{"compound": "Hg2ZnTe3", "space_group": "No. 5", "system": "-1% biaxial strain in the (001) plane", "method": "RPBE+D3", "harmonic mean of the directional hole effective masses [mₑ]": 0.515, "strain energy E_s [meV atom⁻¹]": 0.878, "average in-plane stress (tensile positive) [GPa]": -0.452}
{"compound": "diamond-cubic germanium", "method": "revPBE", "remark": "doubtful: the gap is so narrow that the bands may be crossed or inverted", "computed smallest direct gap [eV]": 0.061}
{"compound": "L12 AgPt3", "space_group": "No. 221", "method": "PBE", "bulk modulus [GPa]": 204}
{"compound": "Hg4TeO7", "space_group": "F-43m", "method": "LDA", "E_form [eV atom⁻¹]": -0.59}
{"compound": "Fe2CoPt5Ni2", "space_group": "No. 99", "system": "-1% biaxial strain in the (100) plane", "method": "PBE", "unit-cell parameter c [angstrom]": 18.36, "density [g cm⁻³]": 15.57, "average nearest-neighbor distance [angstrom]": 2.647, "min. Pt–1NN distance [angstrom]": 2.621, "maximum first-shell bond length around platinum [angstrom]": 2.733, "ε_zz (z normal to the (100) plane) [%]": 0.731}
{"compound": "SbOCl3", "space_group": "No. 136", "system": "at 1.5 GPa", "method": "r2SCAN+D3(BJ)", "cell volume per atom [Å³/atom]": 21.2}
{"compound": "Cd4Zn2SSe5", "space_group": "No. 156", "system": "-1.5% biaxial strain in the (0001) plane", "method": "LDA", "harmonic mean of the directional hole effective masses [mₑ]": 0.156}
{"compound": "MgZnSSe", "space_group": "No. 156", "system": "at 1.5 GPa", "method": "HSE06@PBE", "computed electronic band gap [eV]": 3.04}
{"compound": "ordered Cd0.5Hg0.5I2", "space_group": "No. 115", "system": "-2.25% biaxial strain in the (001) plane, other dimensions held", "method": "PBE+D3(BJ)", "lowest zone-centre optic mode frequency (negative when imaginary) [1/cm]": 11.92}
{"compound": "wolframite-type manganese(II) tungstate", "system": "no spin", "method": "PBE+U", "remark": "doubtful: the cell isn't fully relaxed", "cell volume per atom [Å³/atom]": 10.8, "experiment": "MnWO4 (P2/c): volume 11.58 Å³/atom (diffraction)"}
{"compound": "Ge2SbGaTe5", "space_group": "P3m1", "system": "+1.5% biaxial strain in the (0001) plane", "method": "rev-vdW-DF2", "lattice parameter along the a axis [angstrom]": 4.255, "unit-cell parameter c [angstrom]": 16.43, "density [g cm⁻³]": 6.285, "average nearest-neighbor distance [angstrom]": 2.942, "min. Te–1NN distance [angstrom]": 2.807, "maximum first-shell bond length around tellurium [angstrom]": 3.203}
{"compound": "Sr2Pd2In", "space_group": "No. 15", "system": "-0.8% uniaxial strain along [001]", "method": "r2SCAN", "computed electronic band gap [eV]": 0.00}
{"compound": "manganese(II) titanate", "space_group": "No. 161", "system": "-1.5% biaxial strain in the (0001) plane", "method": "PBEsol", "cell volume per atom [Å³/atom]": 10.3, "experiment": "unstrained MnTiO3 (R-3): volume 10.89 Å³/atom (diffraction)"}
{"compound": "potassium manganese trifluoride", "space_group": "No. 123", "method": "PBEsol", "computed electronic band gap [eV]": 1.29}
{"compound": "CoNiCuAl3", "space_group": "No. 6", "method": "WC", "net magnetic moment μ [Bohr magnetons per atom]": 0.07}
{"compound": "VTeSe", "system": "2D sheet", "method": "LDA", "net magnetic moment μ [Bohr magnetons per atom]": 0.26}
{"compound": "beta-trilithium arsenate", "method": "r2SCAN", "harmonic mean of the directional hole effective masses [mₑ]": 3.034}
{"compound": "WNbMo2", "space_group": "Fm-3m", "method": "PBEsol", "isotropic aggregate V_P [km s⁻¹]": 5.899, "polycrystalline transverse sound velocity [km s⁻¹]": 3.118, "elastic Debye temperature θ_D [K]": 413.2}
{"compound": "δ-tantalum mononitride", "space_group": "No. 225", "method": "LDA", "remark": "without LO-TO splitting", "ω_max(Γ) [1/cm]": 420}
{"compound": "Ru3PtRh2", "space_group": "P3m1", "system": "-3% biaxial strain in the (0001) plane, other dimensions held", "method": "LDA", "remark": "doubtful", "strain energy E_s [meV atom⁻¹]": 67.55}
{"compound": "AuGeN", "space_group": "P63mc", "method": "PET-OMat-S (machine-learned potential)", "remark": "doubtful: it relaxed to a cell whose proportions differ from the given one's by over 8%", "E_form [eV atom⁻¹]": 0.30}
{"compound": "fluorite-type strontium fluoride", "method": "r2SCAN", "cell volume per atom [Å³/atom]": 16.2, "experiment": "volume 15.54 Å³/atom (diffraction)"}
{"compound": "gamma-GaSe", "space_group": "R3m", "method": "PBE+D3(BJ)", "cell volume per atom [Å³/atom]": 24.4, "experiment": "GaSe (P63/mmc): volume 24.13 Å³/atom (diffraction)"}
{"compound": "ordered Ge0.5Si0.5O2", "space_group": "No. 173", "method": "r2SCAN", "cell volume per atom [Å³/atom]": 16.5}
{"compound": "ordered TiS0.5Se1.5", "system": "2D sheet", "method": "PBE", "work function φ [eV]": 5.31}
{"compound": "ordered AlP0.5Sb0.5", "space_group": "No. 156", "method": "WC", "E_form [eV atom⁻¹]": -0.28}
{"compound": "titania(B)", "system": "+2% uniaxial strain along [010], other dimensions held", "method": "GFN1-xTB (tight binding)", "remark": "doubtful", "harmonic mean of the directional hole effective masses [mₑ]": 4.581, "experiment": "unstrained TiO2 (anatase, I41/amd): hole mass 0.8 m_e"}
{"compound": "MnCoPtNi", "space_group": "No. 47", "method": "PBE", "net magnetic moment μ [Bohr magnetons per atom]": 1.11}
{"compound": "LiRhZn2", "space_group": "No. 225", "method": "r2SCAN", "electronic DOS in a window of about ±0.2 eV centered on the Fermi energy [states/eV per atom]": 0.295, "mean Fermi velocity ⟨v_F⟩ [10⁵ m/s]": 9.169, "shear modulus (VRH average) [GPa]": 39.63, "E_VRH [GPa]": 106.8, "elastic tensor component C11 [GPa]": 133.2, "elastic tensor component C12 [GPa]": 108.5}
{"compound": "GaAlO3", "space_group": "No. 148", "system": "+0.8% biaxial strain in the (0001) plane", "method": "PET-MAD-S 1.6+D3(BJ) (machine-learned potential)", "cell volume per atom [Å³/atom]": 9.1}
{"compound": "Nb2SiAs", "space_group": "No. 194", "method": "MACE-MPA-0 (machine-learned potential)", "E_form [eV atom⁻¹]": -0.46}
{"compound": "SnSSe", "space_group": "Cm", "method": "PBE+D3(BJ)", "computed smallest direct gap [eV]": 0.686}